Calculated properties

## ScSnO2 (space group R-3m)
SevenNet-0 (machine-learned potential) results
volume: 15.4 Å^3/atom

## GaSc3N3As (space group P3m1)
r2SCAN results
lowest zone-center optical phonon frequency (negative if imaginary): 39.95 cm^-1

## Rb2NaLiS2 (space group P-4m2)
HSE06 results
computed direct band gap: 3.812 eV

## TaWSe2Te2 (space group P3m1), +1% (0001) biaxial strain, out-of-plane dimension fixed
r2SCAN results
DOS within ~0.2 eV of EF: 0.478 states/eV per atom

## Fe2Pt (space group Cmmm)
PBEsol results
DOS within ~0.2 eV of EF: 1.018 states/eV per atom
spin polarization P close to the Fermi level: -44.12 %
largest on-site spin moment: 2.724 Bohr magnetons

## PbGe3 (space group R3m)
LDA results
DOS within ~0.2 eV of EF: 0.090 states/eV per atom
modulus of rigidity (Hill average): 34.62 GPa
aggregate Young's modulus Y (VRH): 86.26 GPa
C11: 106.2 GPa
C12: 32.98 GPa
C13: 29.51 GPa

## GaAlS3 (space group Cc)
PBEsol results
static relative permittivity: 9.9

## In3Al2Bi2 (space group C2/m), on the lattice of In3Ga2Bi2
LDA results
DOS within ~0.2 eV of EF: 0.405 states/eV per atom

## Rb3O4F (space group I4/mmm)
HSE06 results
DOS within ~0.2 eV of EF: 1.063 states/eV per atom
modulus of rigidity (Hill average): 10.03 GPa
aggregate Young's modulus Y (VRH): 26.08 GPa
C11: 38.32 GPa
C12: 22.38 GPa
C13: 7.42 GPa

## Te2Se (space group R3m), +2.4% (0001) biaxial strain, out-of-plane dimension fixed
HSE06+D3(BJ) results
computed electronic band gap: 0.55 eV

## In3AsS3 (space group Cm), uniaxially strained by +4.5% along [001], zero transverse strain
PBEsol results
strain energy: 9.091 meV per atom
applied uniaxial stress (σ > 0 for tension): 2.272 GPa

## CdHe2TiF6 (space group Fm-3m)
r2SCAN+D3(BJ) results
remark: without LO-TO splitting
highest phonon wavenumber at q = 0 (without LO–TO splitting): 670 cm^-1

## B3Al2As4Sb (space group R3m)
PBEsol results
average electron effective mass: 0.24 mₑ

## Ir2CuPt (space group Fm-3m)
PBEsol results
DOS within ~0.2 eV of EF: 1.185 states/eV per atom
mean Fermi velocity ⟨vF⟩: 2.411 10⁵ m/s

## TaPd (space group Pmma)
PBEsol results
DOS within ~0.2 eV of EF: 0.945 states/eV per atom
mean Fermi velocity ⟨vF⟩: 3.651 10⁵ m/s

## Zn3SnO (space group Pm-3m)
r2SCAN results
mass per unit volume: 7.035 g/cm3
avg. NN distance rNN: 2.314 Å
unit-cell parameter a: 4.274 Å
average of the 2 shortest interatomic distances from the Zn site: 2.137 Å

## Li2BiSbSe4 (space group P2/m)
r2SCAN+D3(BJ) results
remark: without LO-TO splitting
highest phonon wavenumber at q = 0 (without LO–TO splitting): 245 cm^-1

## SnZn4Se2Te3 (space group R3m)
PBEsol results
DOS within ~0.2 eV of EF: 0.162 states/eV per atom

## Ti2RuCu (space group Fm-3m)
PET-OMat-S (machine-learned potential) results
remark: without LO-TO splitting
highest phonon wavenumber at q = 0 (without LO–TO splitting): 242 cm^-1

## zincblende copper monobromide
LDA results
ΔEf: -0.47 eV per atom
measured: formation enthalpy = -104.6 kJ/mol (sphalerite)

## Ca (calcium metal) (space group Im-3m)
LDA results
volume: 37.4 Å^3/atom
measured: Ca (Fm-3m): volume = 43.93 Å³/atom (298 K, diffraction)

## IrPt (space group I4_1/amd)
rev-vdW-DF2 results
volume: 14.9 Å^3/atom

## HfCo2ZnGe2 (space group P-3m1)
PBEsol results
lowest zone-center optical phonon frequency (negative if imaginary): 108.3 cm^-1
phonon contribution to the basal-plane electrical resistivity at 300 K: 44.92 μΩ·cm
c-axis resistivity due to electron-phonon scattering at 300 K: 50.52 μΩ·cm
electron-phonon mass enhancement parameter λ: 0.664
mean free path of electrons at 300 K: 2.977 nm

## Cu2AuIn (space group P4/mmm)
LDA results
DOS within ~0.2 eV of EF: 0.272 states/eV per atom
mean Fermi velocity ⟨vF⟩: 11.36 10⁵ m/s